Within GGA-PBEsol, TiCo$_{6}$Si$_{6}$ (P6/mmm) is found to have a D(E) averaged from about 0.4 eV below to about 0.4 eV above E$_{F}$ of 0.648 states/eV per atom, a spin polarisation near the Fermi level of -1.52 % and a maximum atom-resolved spin moment of 0.238 μ_B. RuCoSi$_{4}$ (P4/mmm) was studied in LAK, where its D(E) averaged from about 0.2 eV below to about 0.2 eV above E$_{F}$ equals 0.350 states/eV per atom. Within PBE+D3(BJ), WMoS$_{4}$ (P$\bar{6}$m2) (under uniaxial strain of -2.4% in the [11$\bar{2}$0] direction) is found to have an energy difference ΔE with respect to the unstrained lattice of 7.884 meV/atom and a uniaxial stress (+ tensile, − compressive) of -6.088 GPa. cadmium tin arsenide (I$\bar{4}$2d) (keeping the CdGeAs$_{2}$ lattice) was studied in LDA (remark: doubtful: so small a gap may close between the k-points), where its calculated band gap equals 0.07 eV. Experiment gives unstrained CdSnAs2 (I-42d) a band gap of 0.26 eV. Within LDA, EuScAl$_{8}$ (C2/m) (under uniaxial strain of -0.75% in the [010] direction) is found to have a unit-cell edge length a of 12.06 Å, a unit-cell parameter b of 4.215 Å, a cell parameter along the c axis of 7.858 Å, a mass density of 3.627 g/cm^3, a mean nearest-neighbour distance of 2.646 Å and a shortest bond length from Eu to its first coordination sphere of 3.232 Å. Heusler TmAu2In (Fm-3m) was studied in GGA-PBEsol, where its D(E) averaged from about 0.2 eV below to about 0.2 eV above E$_{F}$ equals 2.536 states/eV per atom, its mean magnitude of the group velocity on the Fermi surface equals 1.613 10⁵ m/s, its spin polarisation near the Fermi level equals -82.37 % and its maximum atom-resolved spin moment equals 1.364 μ_B. Within PET-OMAD-S (machine-learned potential), ferroelectric orthorhombic hafnia (under uniaxial strain of +2% in the [100] direction) is found to have an energy difference ΔE with respect to the unstrained lattice of 4.193 meV/atom and a uniaxial stress (+ tensile, − compressive) of 6.036 GPa. Within r²SCAN, SbTiNbO$_{6}$ (P$\bar{1}$) ((001) biaxial strain, ε = +0.5%) is found to have a harmonic mean of the directional hole effective masses of 1.074 m₀, an energy difference ΔE with respect to the unstrained lattice of 0.305 meV/atom and an average in-plane stress (σ$_{xx}$ + σ$_{yy}$)/2 (tensile > 0) of 1.117 GPa. Within GGA-PBEsol, MgZnO$_{2}$ (P3m1) (16 GPa) is found to have an atomic volume of 10.2 A^3/atom. Within revPBE+D3(BJ), a two-dimensional structure of LaOBiS$_{2}$ is found to have an E$_{vac}$ − E$_{CBM}$ of 4.21 eV. delta-Al$_{3}$Pd$_{2}$ was studied in r²SCAN (remark: doubtful: it includes the strain energy of another functional's geometry), where its formation enthalpy equals -0.80 eV atom⁻¹. Ag$_{5}$Cl$_{4}$Br (C2/m) ((001) biaxial strain, ε = -1.5%) was studied in MACE-MPA-0 (machine-learned potential), where its atomic volume equals 22.7 A^3/atom. Within GGA-PBEsol, Ni$_{4}$TiPbO$_{8}$ (F$\bar{4}$3m) (remark: not the ground state) is found to have a magnetic moment of 0.55 μB per atom. ScAlN$_{2}$ (R$\bar{3}$m) ((0001) biaxial strain, ε = +2%) was studied in LDA, where its harmonic mean of the directional hole effective masses equals 0.445 m₀ and its average in-plane stress (σ$_{xx}$ + σ$_{yy}$)/2 (tensile > 0) equals 10.95 GPa. Within GGA-PBE, titanium dioxide (Fd$\bar{3}$m) ((110) biaxial strain, ε = -0.75%) is found to have an average electron effective mass of 0.91 m₀. Experiment gives unstrained TiO2 (anatase, I41/amd) an electron mass of 1 m_e (smallest effective mass, slightly oxygen-deficient). V$_{6}$BC$_{3}$ (Amm2) was studied in GGA-PBEsol, where its formation enthalpy equals -0.56 eV atom⁻¹. NiMo$_{2}$ (P$\bar{3}$m1) was studied in EAM (force field), where its atomic volume equals 15.5 A^3/atom. AlB$_{5}$N$_{5}$As (Cm) was studied in PBE+D3(BJ), where its mass density equals 2.546 g/cm^3, its mean nearest-neighbour distance equals 1.535 Å, its unit-cell edge length a equals 13.12 Å, its unit-cell parameter b equals 2.527 Å, its cell parameter along the c axis equals 10.93 Å and its angle β between the conventional lattice vectors a and c equals 125.6 degrees. Ga$_{3}$AlN$_{4}$ (P3m1) was studied in HSE, where its calculated minimum direct band gap equals 3.435 eV. Experiment gives Ga3AlN4 (alloy, P63mc) a band gap of 3.95 eV (film, 106 nm, 300 K, spectroscopic ellipsometry). RuFeAl$_{2}$ (P4/mmm) (6 GPa) was studied in SevenNet-0 (machine-learned potential), where its atomic volume equals 12.4 A^3/atom. Within r2SCAN+D3(BJ), a two-dimensional structure of Ga$_{2}$TeSe (remark: doubtful) is found to have an ionization energy of 5.38 eV. wurtzite SiGe was studied in revPBE, where its relative energy E$_{rel}$ (reference: P3m1 structure) equals 8.52 meV/atom. Pb$_{4}$Sn$_{2}$Ta$_{2}$O$_{13}$ (Imm2) was studied in GGA-PBEsol, where its average electron effective mass equals 0.33 m₀. Within GGA-PBEsol, TiHf$_{2}$C$_{2}$N (I4mm) (under uniaxial strain of -4.5% in the [110] direction) is found to have a D(E) averaged from about 0.2 eV below to about 0.2 eV above E$_{F}$ of 0.236 states/eV per atom, an energy difference ΔE with respect to the unstrained lattice of 47.02 meV/atom and a uniaxial stress (+ tensile, − compressive) of -31.64 GPa. Within MACE-MPA-0 (machine-learned potential), Ge2BiSb3Te8 (Pm) is found to have a B$_{0}$ of 39 GPa. Within PET-OMat-S (machine-learned potential), Ca2Hf2SnCl5 (Immm) (remark: without LO-TO splitting) is found to have a highest Γ-point phonon frequency of 226 cm-1. Sc$_{2}$InN$_{3}$ (P$\bar{3}$m1) was studied in GW (G0W0 from PBEsol), where its calculated band gap equals 2.08 eV. Within GGA-PBE, TlSrLaWO6 (F-43m) is found to have a formation enthalpy of -2.45 eV atom⁻¹. Ga$_{4}$BAs$_{5}$ (R3m) was studied in PET-OMAD-S (machine-learned potential), where its frequency of the lowest Γ-point optical mode (negative values denote imaginary frequencies) equals 44.10 cm-1. K2H2OS (Pm) was studied in GGA-PBE (remark: doubtful), where its harmonic mean of the directional hole effective masses equals 2.598 m₀. NaCaLaCl$_{6}$ (P312) was studied in PET-MAD-S 1.6 (machine-learned potential), where its frequency of the lowest Γ-point optical mode (negative values denote imaginary frequencies) equals 37.50 cm-1. A two-dimensional structure of Bi$_{5}$SbS$_{9}$ was studied in HSE06@PBE, where its calculated minimum direct band gap equals 1.703 eV.